First-principles data

## Hf2MnIn [P4/mmm]
LDA results
density of states within about 0.2 eV of the Fermi energy: 0.399 states/eV per atom
average electron speed at the Fermi level: 2.822 10⁵ m/s

## Ba2 Ca1 Sb2 [P-3m1]
r²SCAN results
wavenumber of the lowest-lying optical phonon at the Brillouin zone centre (negative if imaginary): 57.40 1/cm

## Fe1 Mn3 Pd4 [P2/m], (001) plane strained biaxially by +1%
vdW-DF2 results
calculated band gap E_g: 0.00 eV

## Co2 Ga1 Ir2 Mn2 Si1 [P-4m2], (001) plane strained biaxially by +0.75%
HISS results
calculated band gap E_g: 0.00 eV

## Cu3 Mo1 Ti4 [P4/mmm]
PBEsol+SOC results
density of states within about 0.2 eV of the Fermi energy: 1.012 states/eV per atom
largest single-site spin moment (m_max): 0.644 μ_B
largest single-atom μ_orb (magnitude): 0.006 μ_B

## B2 Mn1 [R-3m]
r²SCAN results
formation energy from the elements: -0.17 eV atom⁻¹
experimental value: B2 Mn1 (hexagonal, P6/mmm): formation enthalpy -94.1 kJ/mol, or -0.325 eV/atom (298.15 K)

## Al2 Ga1 S3 [C2/m]
revM06 results
calculated band gap E_g: 4.00 eV

## Bi1 Nb1 O4 [C2/c], (010) plane strained biaxially by -0.75%
SevenNet-l3i5 (machine-learned potential) results
volume per atom: 13.6 Å³ per atom
experimental value: unstrained Bi1 Nb1 O4 (P-1): volume 13.55 Å³/atom (diffraction)

## Co3Pt5 [P4/mmm]
GGA-PBEsol results
wavenumber of the lowest-lying optical phonon at the Brillouin zone centre (negative if imaginary): 54.28 1/cm

## In6 Sn1 Sr2 [P-3m1]
r²SCAN+SOC results
volume per atom: 28.7 Å³ per atom

## Cu1 Ga2 Zr6 [P-62m]
GGA-PBEsol results
volume per atom: 19.5 Å³ per atom

## Dy2 Ir1 Ru3 Si4 [C222]
TASK results
net magnetic moment μ: 0.97 μB/atom

## In4Al2P3Sb2As [R3], -2.25% biaxial strain in the (10-10) plane
evGW@r²SCAN results
calculated band gap E_g: 0.48 eV

## PbGeSeO6 [P312], +1.5% uniaxial strain along [0001]
HSE results
lattice constant a: 4.900 Å
cell parameter along the c axis: 5.600 Å
density ρ: 6.486 g/cm^3
mean nearest-neighbor separation: 1.895 Å
d_min(Pb–first shell): 2.575 Å
longest Pb–X distance (X = first-shell neighbor): 2.575 Å

## ordered In0.5Al0.5Sb [R3m], (0001) plane strained biaxially by +2%
GGA-PBEsol results
remark: doubtful: the gap is so narrow that the bands may be inverted
m_e*: 0.03 m_0

## MgNb2Pt9 [P4/mmm]
SevenNet-l3i5 (machine-learned potential) results
C44: 63.65 GPa
Hill-averaged Poisson ratio: 0.373
polycrystalline longitudinal sound velocity: 4.099 km s⁻¹
v_t (polycrystal): 1.843 km s⁻¹
Debye characteristic temperature from elastic data: 245.3 K

## La1 O4 W1 [C2/c]
GGA-PBEsol results
density of states within about 0.4 eV of the Fermi energy: 0.442 states/eV per atom

## C1 Ge6 Si5 [P3m1]
GGA-PBEsol results
volume per atom: 19.9 Å³ per atom

## Cu3Au-type CrPt3, (110) plane strained biaxially by +1.5%
GGA-PBEsol results
density ρ: 18.06 g/cm^3
mean nearest-neighbor separation: 2.699 Å
d_min(Pt–first shell): 2.699 Å
longest Pt–X distance (X = first-shell neighbor): 2.770 Å
strain along the (110) plane normal: -1.102 %

## ordered Ga0.5Al1.5NAs [Cm], (010) plane strained biaxially by -1.5%
HSE results
calculated min. direct gap: 0.888 eV

## Rh1 Ru1 Ti4 [P4/mmm]
GGA-PBEsol results
formation energy from the elements: -0.58 eV atom⁻¹

## L10 NiFe, applied [001]–[110] shear of +6.75%
EAM (force field) results
E(ε) − E(0): 48.41 meV atom⁻¹
shear stress: 21.94 GPa

## Fe2 Pt7 [P-31m]
MACE-MPA-0 (machine-learned potential) results
bulk elastic modulus: 235 GPa

## H4 Si1 [C2/c], under an applied pressure of 2 GPa
rev-vdW-DF2 results
median optical transition energy: 8.127 eV

## F3 Lu1 [Pm-3m]
GGA-PBEsol results
volume per atom: 19.4 Å³ per atom

## Al1 As3 B5 N3 [Amm2]
r²SCAN+rVV10 results
length of lattice vector b: 2.850 Å
cell parameter along the c axis: 16.70 Å
density ρ: 3.563 g/cm^3
mean nearest-neighbor separation: 1.652 Å

## rutile-type ZrO2
LDA results
calculated min. direct gap: 3.490 eV
experimental value: ZrO2 (monoclinic, P21/c): smallest direct gap 5.3 eV (electron energy loss spectroscopy)

## ordered Hg0.5Zn0.5O [I41/amd]
r²SCAN results
volume per atom: 12.3 Å³ per atom

## YScGaN3 [Imm2], at 10 GPa
r²SCAN results
longest Ga–X distance (X = first-shell neighbor): 2.306 Å
ΔV/V_0: -4.631 %

## C7H8O2Te [P-1], under an applied pressure of 1 GPa
HSE06+D3(BJ) results
calculated min. direct gap: 2.679 eV

## C5 W3 Zr3 [Cm], (001) plane strained biaxially by -1%
GGA-PBEsol results
density of states within about 0.4 eV of the Fermi energy: 0.361 states/eV per atom
E(ε) − E(0): 3.939 meV atom⁻¹
average in-plane stress (tensile positive): -4.808 GPa

## Cu5 Mn1 Sb1 [P4/mmm]
SevenNet-l3i5 (machine-learned potential) results
C44: 28.33 GPa
Hill-averaged Poisson ratio: 0.357